First-principles data

formula & symmetry & system & theory & remark & result & experiment \\
\hline
monoclinic tetrathiafulvalene (C$_6$H$_4$S$_4$) & - & +0.5% biaxial strain parallel to (001) & HSE06+D3(BJ) & doubtful & average electron effective mass 1.33 m_0 & - \\
AlB2-type chromium diboride & - & -1.5% biaxial strain parallel to (0001) & BEEF-vdW & - & mean atomic volume 8 A^3/atom & unstrained CrB2 (P6/mmm): volume 7.82 Å³/atom (diffraction) \\
Pd5Ga & Pmmn & - & DFT-r2SCAN & - & mean atomic volume 15 A^3/atom & - \\
Ag$_3$CdLaSi$_2$ & Amm2, #38 & constrained to the LaCuAg$_3$Si$_2$ lattice & DFT-r2SCAN & doubtful: the k-mesh, or the interpolation on it, may be too coarse & electronic density of states near the Fermi level (within about 0.2 eV) 0.288 states/eV per atom & - \\
Ga$_3$InAsSb$_3$ & Amm2, #38 & constrained to the InAl$_3$AsSb$_3$ lattice & DFT-HSE06 & - & calculated band gap 0.4 eV & - \\
MoCo3Si5 & I-4m2 & - & DFT-HSE06 & - & electronic density of states near the Fermi level (within about 0.2 eV) 0.194 states/eV per atom & - \\
Ga4P3Bi & I-42m & - & GLLB-SC & - & calculated lowest direct bandgap 1.067 eV & - \\
Y$_2$Sr$_2$O$_5$ & P4/mmm, #123 & - & DD-RSH-CAM & - & calculated lowest direct bandgap 5.140 eV; median energy of optical excitations 10.81 eV & - \\
PdPt$_4$MgSb & P4/mmm, #123 & +0.75% biaxial strain parallel to (001) & DFT-HSE06 & - & electronic density of states near the Fermi level (within about 0.2 eV) 0.259 states/eV per atom & - \\
plutonium(III) oxysulfide & P$\bar{3}$m1, #164 & +2.4% [0001] uniaxial strain & DFT-r2SCAN & - & total magnetic moment per atom 2.0 μ_B/atom & - \\
AgCo$_2$Ta$_2$ & P4/mbm, #127 & - & DFT-HSE06 & without LO-TO splitting & highest-frequency Γ mode without LO–TO splitting 313 cm⁻¹ & - \\
NiGeO$_2$ & P1, #1 & P = 2 GPa & DFT-PBEsol & - & unit-cell parameter a 4.199 Å; b-axis length 4.849 Å; lattice parameter c 5.134 Å; mass density 6.460 g/cc; nearest-neighbor distance averaged over all atoms 1.847 Å; d$_{min}$(O–first shell) 1.806 Å & - \\
SnTiPtSe6 & P-31m & - & vdW-DF & doubtful: it includes the strain energy of another functional's geometry & ΔE vs. P312 order -30.26 meV/atom & - \\
Zn$_5$Hg$_2$Se$_7$ & I$\bar{4}$m2, #119 & - & DFT-PBEsol & - & mass density 6.312 g/cc; nearest-neighbor distance averaged over all atoms 2.488 Å; unit-cell parameter a 4.062 Å; lattice parameter c 40.83 Å; ⟨d⟩ from the Se site to its 4 NNs 2.503 Å & - \\
Zn$_4$Sn$_4$Se$_7$Te & P3m1, #156 & - & PET-OMat-S (machine-learned potential) & without LO-TO splitting & highest-frequency Γ mode without LO–TO splitting 209 cm⁻¹ & - \\
HgMgTe$_2$ & Fdd2, #43 & - & MS2 & - & calculated band gap 1.2 eV & - \\
TaAu2 & P6/mmm & - & optB86b-vdW & - & electronic density of states near the Fermi level (within about 0.2 eV) 0.326 states/eV per atom; ⟨v$_F$⟩ 6.247 10⁵ m/s & - \\
SnGa$_6$Ag & P4/mmm, #123 & - & PET-MAD-S 1.6 (machine-learned potential) & without LO-TO splitting & highest-frequency Γ mode without LO–TO splitting 143 cm⁻¹ & - \\
Ga$_2$HgRhSr & P4/mmm, #123 & - & DFT (LDA) & doubtful & k (589 nm) 2.615 & - \\
Sn$_2$CdMg$_3$O$_6$ & P4mm, #99 & - & rev-vdW-DF2 & - & mean atomic volume 16 A^3/atom & - \\
Al$_2$Au$_2$GeO$_6$ & C2/m, #12 & - & DFT-PBEsol & - & ⟨d⟩ from the Au site to its 4 NNs 2.467 Å & - \\
NbW2MoS8 & P3m1 & - & optB86b-vdW & - & electronic density of states near the Fermi level (within about 0.4 eV) 0.204 states/eV per atom & - \\
Zr2N2Te & Immm & - & SCAN+rVV10 & - & directionally averaged hole effective mass (harmonic mean) 0.685 m_0 & - \\
LiGeNO & Pmmn, #59 & - & DFT-PBEsol & - & mass density 5.216 g/cc; nearest-neighbor distance averaged over all atoms 1.983 Å; unit-cell parameter a 2.880 Å; b-axis length 4.033 Å; lattice parameter c 6.006 Å; ⟨d⟩ from the Ge site to its 6 NNs 1.989 Å & - \\